When Cd2PbS2Te in I-4m2 is calculated with DFT (r2SCAN) (remark: without LO-TO splitting), the highest zone-center phonon frequency is 249 cm⁻¹.
We ran r²SCAN0 on GaAsS4 in I-4 and found that its theoretical smallest direct gap is 4.203 eV.
We ran SOGGA on Cs2SCl4IBr in I4mm and found that its mean electron effective mass is 0.46 electron masses.
When Ca4Bi6O13 in Amm2 (at a pressure of 5 GPa) is calculated with DD-r²SCANH, the theoretical band gap is 3.51 eV. In experiments on Ca4Bi6O13 (Amm2) at ambient pressure, the band gap is 2.82 eV (powder, diffuse reflectance).
We ran HSE06+D3(BJ) on ordered AlSe0.5S0.5 in Cm and found that its mean electron effective mass is 0.46 electron masses.
We ran hybrid DFT (HSE06) on LaRu2GeP in I4mm (biaxially strained by -1% in the (001) plane) and found that its theoretical band gap is 0.00 eV.
We ran DFT (PBEsol) on Ca2AuN in R-3m and found that its formation energy is -0.80 eV per atom.
We ran DFT (r2SCAN) on Nb2MnRu in Fm-3m and found that its lowest optical phonon at the zone centre (negative if imaginary) is 183.4 cm⁻¹.
We ran DFT (PBEsol) on Ag2CdZn3AlGaS8 in P1 and found that its mean electron effective mass is 0.17 electron masses.
When Ga4BSb5 in R3m (at the lattice parameters of Al4BSb5) is calculated with DFT (r2SCAN), the mean distance to the nearest neighbour is 2.555 Å and the mean distance from the Ga site to its 4 nearest neighbours is 2.640 Å.
We ran hybrid DFT (HSE06) on Na4Au2PAs in Amm2 and found that its lowest optical phonon at the zone centre (negative if imaginary) is 48.14 cm⁻¹.
When ZrPd3Au2 in Cmmm is calculated with DFT (PBEsol), the density of states within about 0.2 eV of the Fermi level is 0.358 states/eV per atom, the shear modulus (Hill average) is 71.53 GPa, the Young's modulus (Hill average) is 190.2 GPa, the Poisson's ratio (Hill average) is 0.330, the longitudinal speed of sound in a polycrystal is 4.515 km/s and the transverse speed of sound in a polycrystal is 2.276 km/s.
We ran r²SCAN+rVV10 on ZrPt2S2Te4 in P3m1 and found that its formation energy is -0.60 eV per atom.
We ran DFT (PBEsol) on ZrVMo in P3m1 and found that its volume is 16.5 Å³ per atom.
When IrAsTe in Pmn21 (biaxially strained by -1% in the (100) plane) is calculated with SevenNet-0 (machine-learned potential) (remark: without LO-TO splitting), the highest zone-center phonon frequency is 212 cm⁻¹.
We ran PET-MAD-S 1.6 (machine-learned potential) on MgCN2 in P63/mmc and found that its volume is 10.9 Å³ per atom.
We ran HSEsol on ordered Sn0.25Si0.25Ge0.5 in P-4m2 and found that its theoretical band gap is 0.56 eV.
When Ca3Zn2Ga in P4/mmm ((100)-plane biaxial strain: +1%, cell clamped out of plane) is calculated with DFT (r2SCAN), the theoretical band gap is 0.00 eV.
We ran PET-OMat-S (machine-learned potential) on MoRhNi in P63/mmc and found that its formation energy is 0.05 eV per atom.
When Na3InP2 in Ibam is calculated with hybrid DFT (HSE06), the theoretical smallest direct gap is 1.525 eV. In experiments on Na3InP2 (P21/c), the band gap is 1.37 eV (powder, UV-Vis reflectance).
When Hg4STeSe2 in Cm is calculated with Stillinger-Weber (force field), the transverse speed of sound in a polycrystal is 1.489 km/s and the elastic Debye temperature is 162.9 K.
We ran WC on CrB-type VB in Cmcm and found that its volume is 9.0 Å³ per atom. In the lab, it shows a volume of 9.16 Å³/atom (295 K, diffraction).
When Ir2RhCu in Pmm2 is calculated with DFT (PBEsol), the resistivity at 300 K is 12.7 μΩ cm.
We ran DFT (PBEsol) on hexagonal-diamond Ge in P63/mmc and found that its volume is 23.0 Å³ per atom. In the lab, Ge (Fd-3m) shows a volume of 22.64 Å³/atom (298 K, diffraction).